First-principles data

- Mg2Au4AgAl in No. 166: PET-MAD-S 1.6 (machine-learned potential) E_form -0.44 eV atom⁻¹
- Sr6SeTe5 in No. 12: HSE06 calculated band gap 2.52 eV
- La2GaN3 in No. 15, (001) surface plane, 17.8 Å thick: HSE06 surface formation energy 1.31 J m-2
- Bi2Te2Se in No. 11, (010) surface plane, 10.8 Å thick: SCAN (remark: doubtful: the cell's symmetry or starting geometry may have kept it from a lower structure) electron affinity 4.97 eV
- B3NPAs in No. 8, (010) surface plane, 5.9 Å thick: HSE06 ionization energy 6.14 eV
- Ta2Si in I4/mcm, V substituting for Si, 1 in 8: r2SCAN+SOC density of states within about 0.4 eV of the Fermi energy 0.618 states/eV per atom
- Sc2Zn3In3 in No. 47, Lu incorporated on the Sc sublattice (Lu(Sc)), 1/8 substitution: PET-OMAD-S (machine-learned potential) energy of substitution 0.24 eV
- BaPtZn in P63/mmc, La substituting for Ba, 1 in 8: r2SCAN+SOC (remark: doubtful) density of states within about 0.4 eV of the Fermi energy 0.453 states/eV per atom
- Nb4Mo3Cr in No. 123: SG4 density of states within about 0.4 eV of the Fermi energy 0.822 states/eV per atom
- Mn2CoB2 in No. 65, Ni incorporated on the Co sublattice (Ni(Co)), 1/6 substitution: HSE06 density of states within about 0.4 eV of the Fermi energy 0.202 states/eV per atom, spin polarization near the Fermi level 30.27 %, net spin magnetic moment per cell 49 μ_B, largest on-site spin moment 3.542 μ_B
- Pb2SnSSe2 in No. 44, (100) surface plane, 6.3 Å thick: PBEsol surface formation energy 0.55 J m-2
- fluorite-type PtSn2 in No. 225, Ni incorporated on the Pt sublattice (Ni(Pt)), 1/8 substitution: LDA density of states within about 0.4 eV of the Fermi energy 0.363 states/eV per atom
- MgRh4Zn2In in No. 123, neutral vacant Mg site (Va(Mg)), calculated in a cell of 32 atoms: PBEsol (remark: doubtful) density of states within about 0.4 eV of the Fermi energy 0.718 states/eV per atom
- MoCr7 in No. 166: r2SCAN+rVV10 density of states within about 0.4 eV of the Fermi energy 0.709 states/eV per atom
- CrRh2Co in No. 139: r2SCAN density of states within about 0.4 eV of the Fermi energy 1.140 states/eV per atom, spin polarization near the Fermi level -1.94 %, largest on-site spin moment 2.669 μ_B
- TaMnIrRh in I-4m2, neutral Mn-on-Rh antisite, 32-atom cell, from the pure elements: r2SCAN (remark: doubtful: it relaxed to a cell whose proportions differ from the given one's by over 8%) defect formation enthalpy ΔH_f 1.27 eV
- Ti3Ru4Zn in No. 166: PET-MAD-S 1.6 (machine-learned potential) (remark: without LO-TO splitting) highest optical phonon frequency at Γ 282 cm^-1
- AlB2-type chromium diboride in No. 191: HSE06 density of states within about 0.2 eV of the Fermi energy 0.165 states/eV per atom, spin polarization near the Fermi level 28.23 %, largest on-site spin moment 2.244 μ_B [measured: ordered moment = 0.5 μB (hexagonal C32 (AlB2-type), single crystal, for Cr, neutron scattering)]
- Li6Zn5Sn in No. 71: PBEsol density of states within about 0.4 eV of the Fermi energy 0.264 states/eV per atom, Hill shear modulus 27.84 GPa, VRH-averaged elastic modulus E 67.54 GPa, ν_H 0.213, v_L (polycrystal) 4.103 km s⁻¹, polycrystalline transverse sound velocity 2.478 km s⁻¹
- Ta3W4Mo2 in No. 164, (10-10) surface plane, 7.8 Å thick: vdW-DF-C09 surface formation energy 3.89 J m-2
- Co2HfSi2 in No. 139, Pt incorporated on the Co sublattice (Pt(Co)), 1/10 substitution: HSE06 energy of substitution -0.65 eV
- LiYI4 in P2/m: rev-vdW-DF2 (remark: doubtful) electron band mass 0.76 m0
- Y6MgZn3Ga2 in No. 8: r2SCAN average nearest-neighbor distance around Zn (CN = 14) 3.319 Å, average nearest-neighbor distance around Mg (CN = 14) 3.310 Å
- CuNi3Sn2Sb in No. 8, (010) surface plane, 4.0 Å thick: HSE06 calculated band gap 0.00 eV
- NbIr3 in Pm-3m, Bi substituting for Ir, 1 in 24: r2SCAN+SOC (remark: doubtful: it includes the strain energy of another functional's geometry) energy of substitution 3.78 eV
- InAlPAs in No. 25, (100) surface plane, 10.2 Å thick: LDA electron affinity 4.33 eV
- Fe16IrAu in No. 12: r2SCAN density of states within about 0.4 eV of the Fermi energy 0.553 states/eV per atom, spin polarization near the Fermi level -47.45 %, largest on-site spin moment 2.775 μ_B
- RbKNa2Se2 in No. 99: HSE06 calculated band gap 2.91 eV
- ZrS2Br2 in P-1, sheet, 1 layer: MGGAC ionization energy 6.79 eV
- Ru3GeSi2 in No. 123: PET-MAD-S 1.6 (machine-learned potential) Hill shear modulus 121.6 GPa, VRH-averaged elastic modulus E 307.8 GPa, C11 435.0 GPa, C12 112.4 GPa, C13 112.5 GPa, C33 420.2 GPa
- Ir3Co, (100) surface slab, approximately 8 Å thick: HSE06 density of states within about 0.2 eV of the Fermi energy 0.541 states/eV per atom, spin polarization near the Fermi level -21.01 %, largest on-site spin moment 2.352 μ_B
- TiNiAl2 in No. 156, (11-20) surface plane, 9.8 Å thick: HISS (remark: doubtful: it includes the strain energy of another functional's geometry) surface formation energy 1.55 J m-2